ordered Sn0.25Ge0.5Si0.25O2 [P-4] by r²SCAN => calculated smallest direct gap 3.977 eV
ZnSe [Fm-3m], at 8 GPa by rSCAN => volume 17.3 Å³ per atom [experiment: ZnSe (F-43m) at ambient pressure: volume 22.76 Å³/atom (diffraction)]
Bi2Sr3O8 [R-3m] by PBE0 => calculated smallest direct gap 3.604 eV
L21 InNi2U, +1.2% isotropic strain within the (001) plane by r²SCAN+rVV10 => density of states within about 0.2 eV of the Fermi level 1.399 states/eV per atom, mean Fermi velocity 1.932 10⁵ m/s, energy relative to the unstrained cell 3.774 meV/atom, mean in-plane stress, positive in tension 3.030 GPa
RbLaS2 [P63/mmc] by GGA-PBEsol => density 4.032 g/cm³, mean distance to the nearest neighbour 3.000 Å, lattice constant a 4.258 Å, lattice constant c 15.13 Å, mean distance from the La site to its 6 nearest neighbours 2.883 Å
Ag7Ni2 [Fmmm] by EAM (force field) (remark: without LO-TO splitting) => top optical phonon 182 cm⁻¹
Ag2Cs3I [P4/mmm] by GGA-PBEsol => lowest optical phonon at the zone centre (negative if imaginary) 26.14 cm⁻¹
In5Ru4Fe [P4/mmm] by HSE06 => net moment 0.32 μB per atom
ordered VReS1.5Te2.5 [P3m1], same cell size and shape as Mo2Re2S3Te5 by HSE06 (remark: doubtful) => largest spin moment on one atom 1.528 μB
Ni4PdPtRu2 [Pmm2], +1% isotropic strain within the (010) plane by GGA-PBEsol => volume 12.4 Å³ per atom
Sc2GeO5 [C2/c], uniaxial [010] strain of +2% by r²SCAN => lowest optical phonon at the zone centre (negative if imaginary) 99.86 cm⁻¹, mean electronic relative permittivity 3.674, long-wavelength refractive index (mean over directions) 1.917
GaAgAu4 [Cmmm] by SG4 => energy of formation -0.08 eV per atom
NbMn2CoO6 [P1] by r²SCAN => energy of formation -2.15 eV per atom
Fe5Ni6Al [Immm], +1.5% uniaxial strain along [001], other dimensions held by HSE06 => density of states within about 0.4 eV of the Fermi level 0.283 states/eV per atom, spin polarisation near the Fermi level -24.02 %, largest spin moment on one atom 3.362 μB
CuHfZr [P4/nmm] by LDA (VWN) => density of states within about 0.2 eV of the Fermi level 0.610 states/eV per atom
ordered Ta0.5Nb0.5I3Br [C2], uniaxial [010] strain of +0.75% by r²SCAN+D3(BJ) => mean electron mass 1.65 electron masses
N3Cl [Cmc21], at 4 GPa by rev-vdW-DF2 => mean electron mass 1.12 electron masses
CoTeO [P4/nmm] by PET-OMat-S (machine-learned potential) (remark: doubtful: it relaxed to a cell whose proportions differ from the given one's by over 8%) => bulk modulus 47 GPa
ZnAuBa [Cmcm] by HSE12s+SOC => density of states within about 0.4 eV of the Fermi level 0.540 states/eV per atom
paramontroseite VO2 [Pnma] by LDA => net moment 0.33 μB per atom
Ga2BaB2O7 [Cmcm] by MACE-MPA-0 (machine-learned potential) => volume 13.0 Å³ per atom [experiment: volume 12.36 Å³/atom (diffraction)]
WNbTi2C3 [Cm], +1.2% isotropic strain within the (001) plane by r²SCAN => longest distance from C to its first shell of neighbours 2.210 Å, strain normal to the (001) plane -0.718 %
ZnP2 [R3m], -0.5% biaxial strain in the (11-20) plane by r²SCAN => density of states within about 0.2 eV of the Fermi level 0.304 states/eV per atom, mean Fermi velocity 9.753 10⁵ m/s, energy relative to the unstrained cell 0.420 meV/atom, mean in-plane stress, positive in tension -0.821 GPa
Cr3BP [Cmcm] by GGA-PBEsol => density of states within about 0.2 eV of the Fermi level 1.043 states/eV per atom
CaMnAsH [P4/nmm] by GGA-PBEsol => density of states within about 0.2 eV of the Fermi level 0.380 states/eV per atom, spin polarisation near the Fermi level -30.58 %, shear modulus (Hill average) 50.36 GPa, Young's modulus (Hill average) 122.9 GPa, elastic constant C11 147.7 GPa, elastic constant C12 62.95 GPa
Ruddlesden-Popper TiSr2O4 [I4/mmm] by GGA-PBEsol => volume 13.4 Å³ per atom [experiment: volume 13.58 Å³/atom (diffraction)]
Ni7Hf [P-6m2] by HSE06 (remark: doubtful: the cell isn't fully relaxed) => calculated band gap 0.00 eV
Sn6N6TeS2 [P-31m] by PET-MAD-S 1.6 (machine-learned potential) => volume 15.8 Å³ per atom
Zn6NiPtBa2 [Fm-3m] by SevenNet-l3i5 (machine-learned potential) => energy of formation -0.29 eV per atom
CrFe5Cu2 [I4/mmm] by v2-sregTM (remark: doubtful) => density of states within about 0.2 eV of the Fermi level 0.770 states/eV per atom, spin polarisation near the Fermi level -40.10 %, largest spin moment on one atom 2.085 μB
YC2 [C2/m] by SG4 => volume 12.8 Å³ per atom [experiment: YC2 (I4/mmm): volume 13.95 Å³/atom (diffraction)]
U2RhCd8 [P4/mmm] by HISS => calculated band gap 0.00 eV